{"compound": "LiAlO2 (lithium aluminum oxide)", "space_group": "P4_12_12", "method": "r2SCAN+D4", "P-wave velocity [km s⁻¹]": 8.12, "shear sound velocity [km s⁻¹]": 4.52, "ΘD [K]": 685, "expt.": "LiAlO2 (phase not stated): Debye temperature = 676 K (calorimetric, low-temperature heat capacity)"}
{"compound": "rhombohedral Bi", "space_group": "R-3m", "method": "DFT (PBE)", "P-wave velocity [km s⁻¹]": 2.22, "shear sound velocity [km s⁻¹]": 1.17, "ΘD [K]": 111, "expt.": "longitudinal speed of sound = 2.18 km/s (plate (bulk) velocity), transverse speed of sound = 1.1 km/s (polycrystal, 293 K), Debye temperature = 120 K (approximate value)"}
{"compound": "cubic BaSnO3", "method": "BLYP", "P-wave velocity [km s⁻¹]": 5.87, "shear sound velocity [km s⁻¹]": 3.51, "ΘD [K]": 467, "expt.": "longitudinal speed of sound = 6373 m/s (cubic, ceramic, ultrasonic pulse-echo), transverse speed of sound = 3.814 km/s (polycrystal, 95% dense, ultrasonic pulse-echo), Debye temperature = 497 K (cubic, single crystal, calorimetric)"}
{"compound": "rocksalt AgCl", "space_group": "Fm-3m", "method": "optB88-vdW", "P-wave velocity [km s⁻¹]": 3.29, "shear sound velocity [km s⁻¹]": 1.22, "ΘD [K]": 145, "expt.": "longitudinal speed of sound = 3.114 km/s (rock salt, 295 K, Hill average of single-crystal elastic constants, ultrasonic pulse), transverse speed of sound = 1.206 km/s (rock salt, 300 K, Hill average of single-crystal constants, ultrasonic pulse), Debye temperature = 161 K (single crystal, from elastic constants)"}